C4H14Cl2N2O6Zn (C2/c): calculated and measured properties

Volume. Calculations give 9.27 Å³/atom with r2SCAN+rVV10. In the lab it is 9.82 Å³/atom (293 K, diffraction).